DFT results

| crystal | symmetry | experimental value | method | cell volume per atom [Å3/atom] |
|---|---|---|---|---|
| BaMg5Pb3 | Cmcm, #63 | - | r2SCAN meta-GGA | 28.6 |
| Ag2BaSiSe4 | I-42m, #121 | - | r2SCAN+rVV10 | 25.7 |
| Li2MnS3 | C2/m, #12 | - | r2SCAN meta-GGA | 15.9 |
| K4ZnBi2 | R-3m, #166 | K4ZnBi2 (C2221): volume = 40.82 Å³/atom (293 K, diffraction) | GGA-PBE | 46.2 |
| eta-AuSn4 | Ccce, #68 | AuSn4 (Aea2): volume = 24.84 Å³/atom (diffraction) | GGA-PBE | 26.4 |
| Ca2Mg3CdN4 | P3m1 | - | r2SCAN+rVV10 | 13.6 |
| HfMoO4(SeO3) | P3 | - | r2SCAN meta-GGA | 18.2 |
| HfTi3Ge | I4/mmm | - | r2SCAN meta-GGA | 17.7 |